orthorhombic CaAl2HfO6 (space group Pmma), Pmma configuration, 33% heteroatomic pairs; PBEsol; ρ 6.286 g/cc; mean nearest-neighbour distance 1.921 Å; a 5.133 Å; unit-cell edge length b 7.412 Å; lattice parameter c 5.117 Å
rhombohedral ordered Sn0.5Ge0.5S (space group R-3m); PBE; formation energy from the elements -0.30 eV/atom
monoclinic Sn4GeSi7 (space group Pm), (001) plane strained biaxially by -3%; PBEsol; volume 23.4 Å³/atom
tetragonal Sr2ZrRuO6 (space group P4/mmm), -1% axial strain in the [001] direction; SevenNet-l3i5 (machine-learned potential); volume 13.6 Å³/atom
tetragonal TiWO4 (space group I-4m2), (001) plane strained biaxially by -0.75%; PBEsol; volume 10.7 Å³/atom
VSSe, ultrathin sheet, both in-plane lattice constants changed by +1%; PBE (remark: without LO-TO splitting); top zone-centre optical mode 397 cm^-1
trigonal MgCoAsCl (space group P3m1); HSE06; maximum spin magnetic moment on a single atom 1.878 μB
SiGe (space group R-3m), +1.5% biaxial strain in the (0001) plane; GW (G0W0 from PBE); calculated electronic band gap 0.84 eV [experimental value: Si0.5Ge0.5 (alloy, amorphous): optical gap = 1.43 eV (film, hydrogenated a-Si,Ge:H, about 50 at.% Ge, magnetron sputtered, Tauc plot)]
Cu3PAs (space group Pmm2); PBE+D3(BJ); calculated electronic band gap 0.00 eV
Al2Ag3In3 (space group P-6m2); PET-MAD-S 1.6 (machine-learned potential); minimum optical phonon frequency ω_min at the Γ point (imaginary modes negative) -29.72 cm^-1
monoclinic Li3V3ZnO8 (space group C2/m); PBE+U; formation energy from the elements -2.30 eV/atom
tetragonal LuV4Al8 (space group I4/mmm); PBE; net magnetization 0.00 μ_B/atom
S (space group P3221), at 1 GPa; HSE06; calculated minimum direct energy gap 3.012 eV
tetragonal ordered CdS0.5Se0.5 (space group P4/mmm), +1.6% axial strain in the [001] direction; r2SCAN+D4 (remark: without LO-TO splitting); top zone-centre optical mode 192 cm^-1
orthorhombic RbBF4 (space group Cmcm); r2SCAN; static relative permittivity 4.1
trigonal Ga2InN3 (space group P-3m1); HSEsol; calculated electronic band gap 1.28 eV
hexagonal TaNbMoP3 (space group P-6); PBE; D(E) averaged from about 0.2 eV below to about 0.2 eV above EF 0.424 states/eV per atom
Cs2AgBiCl6 double perovskite (space group Fm-3m); PBEsol; ρ 4.338 g/cc; mean nearest-neighbour distance 2.875 Å; a 10.68 Å; ⟨dNN⟩ (Bi site, 6-fold coordination) 2.696 Å [experimental value: a = 10.793 Å (cubic double perovskite, single crystal, 298 K, single-crystal X-ray diffraction)]
tetragonal NaAgBr2 (space group P4/mmm); BLYP; CBM effective mass 0.25 mₑ
hexagonal Sr3ReH7 (space group P63/mmc); PBEsol; formation energy from the elements -0.47 eV/atom
trigonal YBiAl2O6 (space group P-3m1); mBJ; CBM effective mass 0.58 mₑ
trigonal Au2SrSnO4 (space group P-3m1); PBE; ρ 7.642 g/cc; mean nearest-neighbour distance 2.081 Å; a 3.675 Å; lattice parameter c 12.34 Å; ⟨dNN⟩ (Sr site, 6-fold coordination) 2.470 Å
tetragonal RuAl2 (space group I4/mmm), (001) plane strained biaxially by -1%; MACE-MPA-0 (machine-learned potential); volume 13.6 Å³/atom
orthorhombic TaVO4 (space group Cmmm), (001) plane strained biaxially by +0.8%; MACE-MPA-0 (machine-learned potential); volume 11.7 Å³/atom